Calculated properties

sodium thallium oxide NaTlO2 [R3m] by DFT (PBEsol) => elastic constant C44 -2.74 GPa
LuSb2O4Cl [P4/mmm], +2.4% biaxial strain in the (100) plane by MACE-MPA-0 (machine-learned potential) => volume 15.7 Å³/atom
Na4OCl2 [I4/mmm] by DFT (PBEsol) => compression modulus 30 GPa
Ga4In2PSb5 [P3m1], +2.4% biaxial strain in the (11-20) plane by BEEF-vdW => calculated band gap 0.00 eV
calcium indium gallium nitride Ca2InGaN2 [P4mm], external pressure of 9 GPa by AM05 => volume 15.3 Å³/atom
intermetallic RuRh3 [I4/mmm] by DFT (PBEsol) (remark: without LO-TO splitting) => maximum zone-center phonon frequency (no LO-TO splitting) 222 cm-1
BaTaNO2 [P4mm] by mBJ (remark: doubtful) => hole eff. mass (directional harmonic avg.) 1.404 mₑ
Pb5S3Se2 [R-3m], -4.5% uniaxial strain along [0001] by DFT (PBEsol) (remark: without LO-TO splitting) => maximum zone-center phonon frequency (no LO-TO splitting) 226 cm-1
TaAlCu4 [F-43m] by DFT-LDA => density of states within about 0.2 eV of the Fermi energy 0.866 states/eV per atom
intermetallic TiV2Ru [F-43m], external pressure of 9 GPa by AM05 => volume 13.0 Å³/atom
mercury(I) nitrite [P21/c], external pressure of 3 GPa by rVV10 => volume 14.4 Å³/atom
hafnium niobium carbide HfNb3C4 [Cmmm] by r2SCAN-L => density of states within about 0.2 eV of the Fermi energy 0.362 states/eV per atom
manganese mercury sulfide MnHgS2 [P3m1] by HISS => volume 24.1 Å³/atom
rutile iridium(IV) oxide by r2SCAN+D3(BJ)-ATM => volume 10.6 Å³/atom; vs observed: volume = 10.68 Å³/atom (diffraction)
zinc blende gallium monoarsenide [F-43m], +2.25% shear, axes [001] and [110] by DFT (PBEsol) => calculated band gap 0.33 eV; vs observed: unstrained GaAs (F-43m): band gap = 1.42 eV (298 K, direct)
InAl3N3As [Pm] by PET-OMAD-S (machine-learned potential) => θ_D from the mean sound velocity 464.5 K